Computed values

CsVO3 (#57) by MS2 => lattice constant a 5.500 Å, lattice constant b 12.356 Å, lattice constant c 5.781 Å [measured: a = 5.393, b = 12.249, c = 5.786 Å (diffraction, on the paper's own axes)]
monoclinic Ga2O3 by DFT-r2SCAN => lattice constant a 12.264 Å, lattice constant b 3.043 Å, lattice constant c 5.810 Å, cell angle β 103.78 degrees [measured: a = 4.982, c = 13.433 Å (298 K, on the paper's own axes)]
Cu2CdSiS4 (Pmn21) by r2SCAN+D3 => volume 18.8 Å³/atom [measured: volume 19.24 Å³/atom (diffraction)]
B1 ZrN by r2SCAN-L => formation energy -1.85 eV/atom [measured: formation enthalpy -87 kcal/mol, or -1.89 eV/atom (298 K)]
chalcopyrite CuGaS2 (I-42d) by vdW-DF-cx => isotropic shear modulus 35.7 GPa, isotropic Young's modulus 93.9 GPa, isotropic Poisson's ratio 0.315, elastic constant C11 113 GPa, elastic constant C12 69.3 GPa, elastic constant C13 70.3 GPa
L21 Ni2VGa by revPBE+D3 => formation energy -0.33 eV/atom
BiTeI (#156) by B3LYP (remark: it relaxed far from the starting structure) => formation energy -0.39 eV/atom [measured: formation enthalpy -82.58 kJ/mol, or -0.2853 eV/atom (298 K, EMF data of Aliev and Babanly 2008)]
NdAlGe (#109) by AM05 => formation energy -0.70 eV/atom
Ba4Ga4SnSe12 (#114), structure from r2SCAN with the rVV10 vdW correction by CAM-B3LYP => calculated band gap 5.00 eV [measured: band gap 2.16 eV (tetragonal)]
rutile GeO2 (#136) by B3LYP => calculated band gap 3.65 eV [measured: band gap 4.68 eV (rutile)]
defect chalcopyrite CdIn2Te4 (#82) by DFT-r2SCAN => volume 36.3 Å³/atom [measured: volume 34.10 Å³/atom (diffraction)]
vacancy-ordered double perovskite Rb2TeBr6 by DFT-PBE => volume 38.0 Å³/atom
Ba2B6O9(OH)4 (#4), with r2SCAN cell and atomic positions by HISS => calculated least direct gap 8.19 eV
MnPt (#123) by rVV10 => lattice constant a 2.828 Å, lattice constant c 3.735 Å [measured: a = 2.726, c = 3.712 Å (diffraction)]
Bi3O4Cl (C2/c) by vdW-DF3-opt2 => volume 18.6 Å³/atom [measured: volume 18.66 Å³/atom (293 K, diffraction)]
Ag8SiS6 (Pna21) by DFT-r2SCAN (remark: it relaxed far from the starting structure) => volume 19.8 Å³/atom [measured: volume 19.59 Å³/atom (diffraction)]
Au2HfAl (#225) by SCAN => volume 17.2 Å³/atom
demicheleite-(Cl) (BiSCl) by r2SCAN+rVV10, corrected for spin-orbit coupling => formation energy -0.72 eV/atom [measured: formation enthalpy -208 kJ/mol (give or take 0.023, at 298 K, from decomposition pressures)]
AgPd(IO3)3 (#2) by HSE06, corrected for spin-orbit coupling (remark: it relaxed far from the starting structure) => formation energy -0.20 eV/atom
CaMn2O4 (#57) by B3LYP => formation energy -2.49 eV/atom
BaMn2Sb2 (#139) by PBE+U => lattice constant a 4.513 Å, lattice constant c 14.670 Å [measured: a = 4.397, c = 14.33 Å (tetragonal ThCr2Si2-type, single crystal, 300 K, single-crystal XRD)]
Yb2Ti2O7 (Fd-3m) by DFT-PBE => bulk modulus 173 GPa [measured: bulk modulus 219 GPa (high-pressure X-ray diffraction)]
GdNi (#63) by AM05 => spin moment of Gd 6.95 μB, spin moment of Ni 0.03 μB [measured: ordered moment 0.12 μB (for Ni, roughly, spin and orbital parts together, opposite to the Gd moments, at 25 K, by x-ray magnetic circular dichroism, on a polycrystal)]
hydrophilite (CaCl2) by HSE06+D3 => volume 26.9 Å³/atom [measured: volume 28.09 Å³/atom (diffraction)]
hexagonal Na3Sb (P63/mmc) by revPBE => lattice constant a 5.446 Å, lattice constant c 9.691 Å [measured: a = 5.37 Å (hP8)]
cubic perovskite KCoF3 by BLYP => static dielectric constant 9.7 [measured: static permittivity 7.01 (infrared reflectivity fit)]
MnGeP2 chalcopyrite by r2SCANh => spin moment of Mn 4.12 μB
CoPt3 (Pm-3m) by r2SCAN0 => magnetic moment 0.93 μB/atom [measured: saturation moment per atom 0.61 μB]
Cs3Nb2AsSe11 (#9) by r2SCAN0 => volume 32.8 Å³/atom [measured: volume 31.08 Å³/atom (diffraction)]
1T-VSe2 by rev-vdW-DF2 => bulk modulus 41 GPa [measured: bulk modulus 46.5 GPa (1T trigonal, 300 K, high-pressure powder x-ray diffraction)]
Th3Si2 (#127) by PBE0 => volume 25.6 Å³/atom [measured: volume 25.50 Å³/atom (diffraction)]
HoFeO3 (Pnma) by DFT-PBE => lattice constant a 5.644 Å, lattice constant b 7.623 Å, lattice constant c 5.260 Å [measured: a = 5.591, b = 7.602, c = 5.278 Å (orthorhombic perovskite, 300 K, Pnma setting, powder X-ray diffraction, on the paper's own axes)]